GGA-PBEsol predicts that As8 B5 In3 (space group Pm, #6) has a theoretical density of 5.911 g/cm³, a mean nearest-neighbor separation of 2.124 Å, a length of lattice vector a of 6.311 Å, a unit cell dimension b of 3.329 Å, a c of 13.45 Å and a ∠(a, c) of the conventional cell of 97.09 deg.
PBE+D3(BJ) gives Hf1 Se1 Te1 (space group P3m1, #156) (pressure: 2 GPa) a theoretical density of 8.495 g/cm³, a mean nearest-neighbor separation of 2.717 Å and an average Hf-site bond length (6 nearest neighbors) of 2.753 Å.
r2SCAN meta-GGA gives hcp lanthanum metal (space group P63/mmc, #194) (+3% equibiaxial strain in (0001)) a calculated band-gap energy of 0.0 eV. Experimentally, unstrained La (phase not stated) has a band gap of 0 eV (a metal, no gap).
HSE06 hybrid DFT predicts that magnesium methanide (space group Fm-3m, #225) has a calculated band-gap energy of 1.4 eV.
GGA-PBEsol predicts that Cd1 Pb1 S1 Se1 (space group R3m, #160) has a calculated band-gap energy of 0.5 eV.
GGA-PBEsol gives Co1 Fe3 (space group Cmmm, #65) (+1.6% axial strain in the [100] direction) a net magnetization of 2.2 Bohr magnetons per atom. In experiments on unstrained Fe0.75Co0.25 (alloy, Im-3m), the saturation moment per atom is 2.45 μB (magnetization).
DFT-LDA gives a nanosheet of boron nitride (biaxially strained in plane by -1.5%) an IP of 6.2 eV.
GW (G₀W₀@LDA) gives Be1 Li1 P1 (space group P4/nmm, #129) (+1.5% equibiaxial strain in (001)) a calculated Eg^dir of 2.437 eV.
GGA-PBE gives Nd3Mn9Si2Sb3 (space group P-62m) a formation energy from the elements of -0.1 eV atom⁻¹.
WC gives Mg14ZnAl (space group Amm2) a N(E) within ~0.4 eV of EF of 0.375 states/eV per atom.
SevenNet-l3i5 (machine-learned potential) gives ordered In0.5GaAl0.5S3 (space group R3, #146) an arithmetic mean of the Voigt and Reuss shear moduli of 20.24 GPa, a Young's modulus E in the Hill approximation of 56.14 GPa, a second-order elastic constant C11 of 133.8 GPa, a second-order elastic constant C12 of 79.45 GPa, a second-order elastic constant C13 of 47.29 GPa and a second-order elastic constant C33 of 130.8 GPa.
DFT-LDA predicts that Ga3Al2P5 (space group Cm) (-3% uniaxial strain along [100]) has a total energy per atom referenced to zero strain of 8.929 meV per atom and a uniaxial stress σ (positive in tension) of -4.719 GPa.
EAM (force field) predicts that Mo3Ni (space group Pm-3m) has a mean atomic volume of 16 Å³/atom.
GGA-PBEsol predicts that HfO2 (space group P42/nmc) (+1% biaxial strain in the (001) plane) has a mean atomic volume of 11 Å³/atom. Measurements on unstrained HfO2 (P21/c) find a volume of 11.53 Å³/atom (diffraction).
GGA-PBEsol gives B2 CoGa a length of lattice vector a of 2.840 Å, a theoretical density of 9.329 g/cm³ and a mean nearest-neighbor separation of 2.459 Å. As measured, CoGa (Pm-3m) has a = 2.882 Å (CsCl type).
GGA-PBEsol gives Cs2Pd3Se4 (space group Fddd) a theoretical density of 5.888 g/cm³, a mean nearest-neighbor separation of 2.740 Å, a length of lattice vector a of 6.408 Å, a unit cell dimension b of 11.19 Å, a c of 28.34 Å and an average Cs-site bond length (17 nearest neighbors) of 3.894 Å.
PET-OMat-S (machine-learned potential) gives InGa3AlN5 (space group R3m) a compression modulus of 157 GPa.
GGA-PBEsol predicts that C2 Si1 Zr1 (space group P3m1, #156) has a mh* (harmonic average over directions) of 0.553 m₀.
DFT-LDA predicts that NiAs-type cobalt monoarsenide has a N(E) within ~0.2 eV of EF of 0.645 states/eV per atom and a Fermi-surface average of vF of 4.797 10⁵ m/s.
GGA-PBEsol predicts that Mg6 S5 Se1 (space group P3m1, #156) has a formation energy from the elements of -1.4 eV atom⁻¹.
GGA-PBE predicts that a nanosheet of ordered SnTe0.75Se0.25 has an IP of 4.2 eV.
GGA-PBE gives Hf1 O6 Si1 Sn1 (space group P2, #3) (+2% equibiaxial strain in (001), other strain components zero) a mean nearest-neighbor separation of 1.783 Å, a smallest first-neighbour distance of hafnium of 1.949 Å and a distance from Hf to its farthest first-shell neighbor of 1.960 Å.
GGA-PBEsol predicts that Cr3Si-type triniobium aluminide has a mean atomic volume of 17 Å³/atom.
HSE06 hybrid DFT gives diindium trisulfide (space group R-3c, #167) a calculated band-gap energy of 1.2 eV. In experiments on In2S3 (beta, tetragonal, I41/amd), the band gap is 2.0 eV (single crystal, optical absorption).